We ran SevenNet-l3i5 (machine-learned potential) on HfWNi2 [Pmmm] (remark: doubtful: it relaxed to a cell whose proportions differ from the given one's by over 8%) and found that its lowest ω_opt(Γ) (< 0 if imaginary) is 52.50 cm⁻¹.

We ran rev-vdW-DF2 on O4Ru [C2/c] (+0.75% isotropic strain within the (100) plane) and found that its calculated energy band gap is 2.34 eV.

When Ag3VO4 [C2/c] (+3% biaxial strain in the (001) plane, other dimensions held) is calculated with PBEsol, the CBM effective mass is 1.69 m0.

When MoSe4W [P-6m2] (+3.6% [1-100]/[11-20] shear strain) is calculated with PBE0@PBE, the calculated direct gap Eg,dir is 2.640 eV. When unstrained MoSe4W (alloy, P63/mmc) is measured, the smallest direct gap is 1.6 eV (80 K, reflectance).

We ran PBE on NbNi2Sc [Pm] (+3% uniaxial strain parallel to [001]) and found that its calculated energy band gap is 0.00 eV.

We ran PBEsol on Cu3O5Zn2 [R-3m] and found that its N(E) within ~0.2 eV of EF is 0.586 states/eV per atom, its spin polarization ratio near the Fermi energy is -45.07 % and its maximum site-projected spin moment is 0.517 Bohr magnetons.

When Hf2NS [P4/mmm] is calculated with PBE, the formation energy from the elements is -1.06 eV/atom.

When HfN3Nb2 [C2/m] is calculated with PET-MAD-S 1.6 (machine-learned potential) (remark: without LO-TO splitting), the highest-frequency Γ mode without LO–TO splitting is 551 cm⁻¹.

When SnGe5 [P3m1] (at 1.5 GPa) is calculated with PBE, the calculated energy band gap is 0.00 eV.

When La2O3 [P-3m1] (-2.4% isotropic strain within the (10-10) plane) is calculated with r2SCAN+D4, the atomic volume is 16.0 Å³/atom. When unstrained La2O3 (Ia-3) is measured, the volume is 18.62 Å³/atom (diffraction).

When Sr3Hf2SnO9 [P-3m1] (+0.8% biaxial strain in the (0001) plane) is calculated with WC, the calculated direct gap Eg,dir is 4.357 eV.

We ran PBEsol on CHfNV [R3m] and found that its formation energy from the elements is -1.15 eV/atom.